Calculated properties

compound, symmetry, system, method, remark, result, experiment
Ba2In2Se5, "Pbca, orthorhombic", -, r2SCAN, -, modulus of rigidity (G) 16 GPa; modulus of elasticity 40 GPa, -
AgZn2InS4, "I-4, tetragonal", temperature: 300, "derived from AMSET without the carriers' screening of phonons (r2SCAN's bands fitted to HSE06's, with spin-orbit coupling), and from the phonons' Boltzmann equation (r2SCAN)", -, peak n-type ZT at 600 K with the lattice thermal conductivity scaled from 300 K 0.133, -
In2GeSe, I-42d, temperature: 300, Boltzmann equation in the hybrid HSE06, -, "average κL at room temperature (HSE06, BTE) 5.76 W/m·K; lattice thermal conductivity along the least conductive direction at room temperature (BTE, HSE06) 5.55 W/m·K; anisotropy factor κ_lat(max)/κ_lat(min) at room temperature from the BTE with the HSE06 hybrid functional 1.06; average fractional linewidth Γ/ω at room temperature from the HSE06 phonon BTE 1.50 %; coherence fraction κC/κL at room temperature (HSE06, BTE) 2.00 %", -
MgTa2O6, P42/mnm, -, HSE06, -, "theoretical smallest direct band-gap energy Eg,dir 4.50 eV; theoretical band gap in the presence of spin-orbit coupling 4.46 eV; theoretical density 7.82 g/cm³; energy above the convex hull of competing phases -37 meV per atom", "optical gap 4.28 eV (at an unstated temperature, from the absorption edge in transmission, on a single crystal), band gap 4.28 eV (absorption edge in optical transmission)"
Mn4Co3, R-3, -, r2SCAN, -, formation energy -0.16 eV atom⁻¹, -
Mn3Ru13, "Amm2, orthorhombic", -, r2SCAN, -, compression modulus 253 GPa, -
TiTeS, "P21/m, monoclinic", -, r2SCAN+D4, -, bandwidth of hyperbolic dispersion 0.00 eV; chroma C* 8; lightness index L* 65; colour coordinate a* 6; b* 5; lowest principal plasma energy 0.64 eV, -
Ge2Te3, "C2, monoclinic", "scheme: MBD-FI, parts: layers", HSE06+TS (on r2SCAN's structures), -, HSE06+TS exfoliation energy 14.5 meV/Å², -
Y3Mg2Pd3, "P63/mcm, hexagonal", -, r2SCAN, -, "r2SCAN resistivity of a square wire of width 8 nm at room temperature, including any spin-orbit correction 87.9 μΩ·cm; Drude relaxation time at room temperature (r2SCAN, with any spin-orbit correction) 9.8 fs; phonon-limited resistivity at 77 K from the Ziman formula (r2SCAN, including any spin-orbit correction) 13.49 μΩ·cm; r²SCAN intraband plasma frequency with spin-orbit coupling correction, if any 2.70 eV; relative temperature coefficient of the electron-phonon resistivity, d(ln ρ)/dT, at room temperature 0.348 % per K; resistivity anisotropy ρ_max/ρ_min (r2SCAN, with any spin-orbit correction) 1.06", -
Sc3Al, "P63/mmc, hexagonal", -, vdW-DF-cx, the magnetic order is undecided, net magnetization 0.09 μ_B/atom, -
tetragonal BaTiO3, "P4mm, tetragonal", -, HSE06, -, "theoretical smallest direct band-gap energy Eg,dir 3.77 eV", "smallest direct gap 3.05 eV (298 K, optical absorption)"
Y2CS, "R-3m, rhombohedral", -, HSE06, -, net magnetization 0.00 μ_B/atom, -
PtVO4, I41md, "temperature: 300, mass of: Pt, mass: 51.0", "Boltzmann equation in r2SCAN+U, with Pt's mass set to 51", -, "mean relative phonon linewidth at room temperature (BTE, r2SCAN+U, one element's mass changed) 1.00 %; fraction of κL due to wave-like tunneling at room temperature from the r2SCAN+U Boltzmann transport equation with one element's atomic mass altered 2.00 %; four-phonon scattering fraction for heat-carrying phonons at room temperature (BTE, r2SCAN+U, one element's mass changed) 4.0 %; mean free path Λ50 at which the normalised cumulative κ_lat reaches 0.5 (r²SCAN+U BTE, one element's mass modified, T = 300 K) 80.9 nm", -
MgP2, "I4122, tetragonal", -, r2SCAN, -, volume per atom 21.6 A^3/atom, -
olivine-type Ca2SiSe4, -, -, r2SCAN+rVV10, -, modulus of rigidity (G) 17 GPa; modulus of elasticity 44 GPa, -
SnF2, P41212, -, HSE06, -, smallest HSE06 direct gap between the first and second conduction bands near the band edge (up to 5 eV) 0.00 eV, -
ZnGaPS, "R3m, rhombohedral", -, r2SCAN, -, static dielectric constant ε0 10.1, -
SnGeSe2, "Pm, monoclinic", -, HSE06, without spin-orbit coupling, theoretical band gap Eg 0.05 eV, -
Mn2Ti3O8, "C2/m, monoclinic", -, r2SCAN+U, -, formation energy -2.91 eV atom⁻¹, -
Zr2NbC2(010) surface, "C2/m, monoclinic", -, r2SCAN, -, surface energy 1.78 J/m2, -
Rb5CuI4, "I4/mmm, tetragonal", -, r2SCAN+rVV10, -, net magnetization 0.00 μ_B/atom, -
SrCu2O2, "I41/amd, tetragonal", -, r2SCANh, -, formation energy -1.55 eV atom⁻¹, -
Na7Tl, Fm-3m, -, r2SCAN, -, λ⟨ω²⟩ (r2SCAN) 20 meV²; Allen-Dynes logarithmic average frequency ωln calculated with the r2SCAN functional 4.2 meV, -
Zn2Ge2AsP3, C2, -, Boltzmann equation in r2SCAN+rVV10, -, "relative coherence contribution to the lattice thermal conductivity at room temperature (BTE, r2SCAN) 0.29 %; κL,max/κL,min at room temperature (r2SCAN, BTE) 1.19; κ_lat along the lowest-conductivity axis (T = 300 K, BTE, r²SCAN) 26.65 W/m·K; average phonon broadening relative to mode frequency at room temperature from the BTE with the r2SCAN functional 0.67 %; mean κ_lat at room temperature obtained by solving the phonon Boltzmann equation with r2SCAN force constants 28.91 W/m·K; average lattice thermal conductivity at room temperature for a grain size of 50 nm (r2SCAN+rVV10) 6.4 W/m·K", -
TmTaO4, "P2/c, monoclinic", -, r2SCAN+rVV10, -, modulus of rigidity (G) 81 GPa; modulus of elasticity 209 GPa, -
GaSiP, "R3m, rhombohedral", -, r2SCAN, -, volume per atom 20.2 A^3/atom, -
K2MgTe2, "Ibam, orthorhombic", -, HSE06 with spin-orbit coupling, -, offset of the lowest direct bandgap above the fundamental bandgap (HSE06 hybrid functional with spin–orbit interaction) 0.00 eV; HSE06 band gap reduction due to spin-orbit coupling 0.10 eV, -
MgZnSi2As4, I-4, -, HSE06, -, theoretical band gap Eg 1.81 eV, -
YMg2Pt, "Cmcm, orthorhombic", -, "the bands' velocities (r2SCAN, with PBEsol's spin-orbit correction)", -, "r²SCAN intraband plasma frequency with spin-orbit coupling correction, if any 3.24 eV", -
NaBrF4(001) surface, "I4/mcm, tetragonal", -, r2SCAN+rVV10, -, surface energy 0.36 J/m2, -
Ca4Ni2RuC5, "C2/m, monoclinic", -, r2SCAN, -, volume per atom 16.1 A^3/atom, -
MgSnAsP, "Cc, monoclinic", "temperature: 600, bands: hse06, carriers: electrons, doping: 19", "strained cells' levels (r2SCAN, without spin-orbit coupling)", -, electron DP constant 4.4 eV, -